Calculated properties

r²SCAN gives hexagonal HfCuZn (P-62m, no. 189) an elastic constant (C11) of 218 GPa, an elastic constant (C12) of 80.4 GPa, an elastic constant (C13) of 123 GPa, an elastic constant (C33) of 172 GPa and an elastic constant (C44) of 105 GPa.
r²SCAN+U predicts that tetragonal HoCrO4 (I4_1/a, no. 88) has a hole mass (in the ab plane) of 3.6 m_e and a hole mass (along c) of 37 m_e.
r²SCAN gives monoclinic Ca6AsN2Br3 (C2/m, no. 12) a volume of 23 Å³/atom.
r²SCAN gives Ba7Bi(BO3)6 (R-3) a mean Bader charge (Ba) of 1.64 e, a mean Bader charge (Bi) of 2.14 e, a mean Bader charge (B) of 2.39 e and a mean Bader charge (O) of -1.55 e.
r²SCAN gives YMg6Ni6 (Immm) a permittivity at 633 nm (ε1) of -9.7 and a permittivity at 633 nm (ε2) of 15.
r²SCAN + SOC predicts that BaSrZn2O2Se2 (P3m1) has a valence spin splitting of 0.00 meV, a conduction spin splitting of 0.00 meV and a conduction spin splitting coefficient α of 0.15 eV Å.
r²SCAN+rVV10 predicts that tetragonal Ba4Np3S10 (I4/mmm, no. 139) has a sizes of spin moments (with spin-orbit coupling, Np) of 2.68 μB.
r²SCAN predicts that Si19Te8 (R3c) has a mean Bader charge (Si) of 0.23 e and a mean Bader charge (Te) of -0.54 e.
r²SCAN+U predicts that monoclinic Be3Fe4Si3O12Se (P2, no. 3) has an electron density of states mass of 22 m_e, an effective density of conduction states at 300 K of 2.6e+21 per cm³, a distance to the next conduction band of its spin of 0.00 eV, a hole mass of 30 m_e, a hole density of states mass of 14 m_e and an effective density of valence states at 300 K of 1.4e+21 per cm³.
r²SCAN predicts that NbIr4Zn3 (P4/mmm) has a states at the Fermi level per eV per atom of its element (Nb 4d) of 0.29, a states at the Fermi level per eV per atom of its element (Ir 5d) of 0.25 and a states at the Fermi level per eV per atom of its element (Zn 3d) of 0.011.
HSE06 predicts that BaAu2SiSe3S (P1) has a calculated least direct gap of 1.72 eV, a calculated band gap with spin-orbit coupling of 1.41 eV and a calculated least direct gap with spin-orbit coupling of 1.68 eV.
r²SCAN gives tetragonal Sc2FeAuC (P4/mmm, no. 123) (remark: metallic, and in good metals electrons carry most of the heat) a bulk over shear modulus of 1.76, a longitudinal sound speed of 5.50 km/s, a transverse sound speed of 3.13 km/s, a mean sound speed of 3.48 km/s, a Debye temperature of 415 K and a minimum lattice thermal conductivity of 1.0 W/(m K).
r²SCAN predicts that orthorhombic Cu3As (Pmmn, no. 59) has a volume of 13 Å³/atom. In the lab, Cu3As (P-3c1) shows a volume of 13.48 Å³/atom (diffraction).
r²SCAN predicts that cubic RbBaRhF6 (F-43m, no. 216) has a r2SCAN gap without the coupling of 2.77 eV.
r²SCAN gives Y2Ti2Fe15 (R-3m) a mean Bader charge (Y) of 1.64 e, a mean Bader charge (Ti) of 1.10 e and a mean Bader charge (Fe) of -0.36 e.
r²SCAN predicts that tetragonal Rh2NbGe (I4/mmm, no. 139) has a states at the Fermi level of 0.51 per eV per atom.